DFT results

crystal & symmetry & system & functional & remark & result & experiment \\
\hline
PtSTe & - & two-dimensional crystal & PBE & doubtful & IP 3.5 eV & - \\
Mo$_2$VCsO$_8$ & P$\bar{3}$m1 & - & LDA & - & net magnetic moment μ 0.2 Bohr magnetons per atom & - \\
ordered ReS₁.₅Te₀.₅ & P3m1 & - & PBE & - & net magnetic moment μ 0.1 Bohr magnetons per atom & - \\
HfSSe & P3m1 & +0.5% (0001) biaxial strain & PBE0@PBE & - & calculated VBM–CBM gap 2.1 eV & - \\
Bi$_3$Ag$_2$ & P$\bar{3}$m1 & - & r2SCAN & - & calculated VBM–CBM gap 0.0 eV & - \\
GaN (gallium(III) nitride) & P6$_3$/mmc & - & WC & - & calculated VBM–CBM gap 1.3 eV & GaN (2H, P63mc): band gap 3.39 eV (300 K) \\
NiPtCo$_2$ & C2/m & +3.6% (001) biaxial strain & PBE & - & density of electronic states g(E) within roughly 0.2 eV on either side of the Fermi level 1.165 states/eV per atom; Fermi-surface average of v$_F$ 2.952 10⁵ m/s; spin polarization P close to the Fermi level -67.36 %; maximum spin magnetic moment on a single atom 1.869 μ_B & - \\
CdNd & Pm$\bar{3}$m & +1% (110) biaxial strain & SevenNet-l3i5 (machine-learned potential) & - & E(ε) − E(0) 1.441 meV/atom; mean in-plane stress σ$_∥$ (positive = tensile) 0.786 GPa & - \\
ordered Ge$_{1.5}$Sn$_{1.5}$N$_4$ & Pm & - & PBE & - & E$_{form}$ 0.2 eV per atom & - \\
ordered In$_{0.5}$Ga$_{0.5}$Se$_{0.5}$Te$_{0.5}$ & Fmmm & +3.6% [100] uniaxial strain, lateral dimensions fixed & SevenNet-0 (machine-learned potential) & - & E(ε) − E(0) 6.624 meV/atom; uniaxial tensile stress (negative in compression) 1.975 GPa & - \\
PtNiS$_2$ & P$\bar{3}$m1 & - & PBE & - & density of electronic states g(E) within roughly 0.2 eV on either side of the Fermi level 0.613 states/eV per atom; Fermi-surface average of v$_F$ 3.322 10⁵ m/s & - \\
NiCo$_2$FeB$_2$ & Fmm2 & - & TPSS & - & atomic volume 9 Å³/atom & - \\
ZrSeTe & - & two-dimensional crystal, both in-plane lattice constants changed by +2% & PBEsol & - & calculated VBM–CBM gap 0.0 eV & - \\
hexagonal zinc(II) sulfide & - & -1.2% (0001) biaxial strain & PBE & - & E(ε) − E(0) 2.853 meV/atom; mean in-plane stress σ$_∥$ (positive = tensile) -1.778 GPa & - \\
HgPbTe$_2$ & P3m1 & - & LDA & doubtful: the gap is so narrow that the bands may be inverted & conduction-band effective mass 0.26 m0 & - \\
beta-trisilicon tetranitride & - & +1.6% biaxial strain parallel to (11$\bar{2}$0), zero out-of-plane strain & PBEsol & - & lowest zone-center optical phonon frequency (negative if imaginary) 176.0 cm^-1; mean clamped-ion dielectric constant 4.370 & unstrained Si3N4 (P63/m): electronic permittivity 4 \\
ordered Ge$_{0.5}$Si$_{0.5}$O$_2$ & Cmmm & with the lattice vectors of HfSiO$_4$ & GW (G₀W₀@PBE) & - & calculated VBM–CBM gap 2.3 eV & - \\
ordered InGa$_{0.5}$Al$_{0.5}$O$_3$ & P$\bar{6}$m2 & at a pressure of 8 GPa & LDA & - & lowest zone-center optical phonon frequency (negative if imaginary) 91.23 cm^-1 & - \\
Al$_4$WTa & Cmmm & with the lattice vectors of TaWSi$_4$ & PBEsol & - & density of electronic states g(E) within roughly 0.2 eV on either side of the Fermi level 0.873 states/eV per atom & - \\
W3GeSi5 & Fmm2 & - & r2SCAN & doubtful & density of electronic states g(E) within roughly 0.2 eV on either side of the Fermi level 0.076 states/eV per atom & - \\
VTi$_2$CrC$_4$ & C2/m & - & PBEsol & - & E$_{form}$ -0.6 eV per atom & - \\
ordered In$_{0.75}$Ga$_{0.25}$Te & I422 & at a pressure of 1.5 GPa & r2SCAN & - & unit-cell edge length a 8.280 Å; c-axis length 7.103 Å; crystallographic density D$_x$ 6.305 g/cc; average nearest-neighbor distance 2.990 Å; smallest first-neighbour distance of gallium 3.503 Å; distance from Ga to its farthest first-shell neighbor 3.551 Å & - \\
MnFeCo3Pd3 & Pmmm & - & PET-OMat-S (machine-learned potential) & - & atomic volume 13 Å³/atom & - \\
VNbN$_2$ & P3m1 & -0.5% (0001) biaxial strain & PBE & - & calculated VBM–CBM gap 0.0 eV & - \\